Simulation summary

Q: What does r2SCAN with independent particles and HSE06's gap, where absorption reaches 1 per μm give for monoclinic NaMg4AlP4 (C2/m) (remark: 0.37 eV above the gap)?
A: The photon energy at which the absorption coefficient reaches 1 μm⁻¹ is 1.84 eV.

Task: estimate the DFT (r2SCAN) result for trigonal Li3LaBi2 (P-3m1).
Answer: net magnetic moment μ 0.00 μB/atom

Q: What does hybrid DFT (HSE06) give for BiNbO4 (C2/c)?
A: The calculated direct band gap is 3.78 eV.
As measured, BiNbO4 (P-1) has a band gap of 3.36 eV (powder, diffuse reflectance).

Task: estimate the DFT (r2SCAN) result for orthorhombic Ba2ZrSi2O8 (Immm).
Answer: ρ 4.61 g/cc, E_hull (compound itself excluded from the hull) 76 meV per atom and atomization energy per atom 6.50 eV atom⁻¹

Q: What does hybrid DFT (HSE06) give for LiBiF4 (I41/a)?
A: The calculated direct band gap is 6.53 eV.

Task: estimate the PBEsol, with polar phonons by Feynman's polaron result for rhombohedral Ba2YBiO6 (R-3).
Answer: Fröhlich polaron mass for electrons 0.808 mₑ

Task: estimate the r2SCAN+rVV10 result for Ba2Rh3Pd (R-3m).
Answer: ρ 9.45 g/cc, E_hull (compound itself excluded from the hull) 6 meV per atom, atomization energy per atom 4.67 eV atom⁻¹ and electronic DOS g(EF) 0.59 per eV per atom

Task: estimate the r2SCAN's bands with HSE06's correction to the gap (without spin-orbit coupling) result for cubic Tl2TiCl6 (Fm-3m) (temperature: 600, doping: 21).
Answer: calculated band gap of the band structure used (negative for band overlap) 3.00 eV

Task: estimate the r2SCAN+rVV10 result for orthorhombic LaRhH5 (Immm).
Answer: transport spin polarization (negative if minority spins dominate) 0.0 %, rms Fermi velocity 8.34 10⁵ m/s, min. plasma freq. over all directions 0.51 eV, resistivity–mean free path product 32.4 10⁻¹⁶ Ω m², ρ0λ along the optimal transport axis 11.0 10⁻¹⁶ Ω m² and ħω_p (max) 6.10 eV

Task: estimate the DFT (r2SCAN) result for tetragonal LuZn4 (I4/mmm).
Answer: V/N 17.1 Å^3/atom

Q: What does r2SCAN+U give for Li5Mn2O2F5 (I4/mmm)?
A: The V/N is 9.2 Å^3/atom.

Q: What does r2SCAN+rVV10 give for tetragonal Ca2Sb (I4/mmm)?
A: The V/N is 31.2 Å^3/atom.
As measured, Ca2Sb (I4mm) has a volume of 30.04 Å³/atom (diffraction).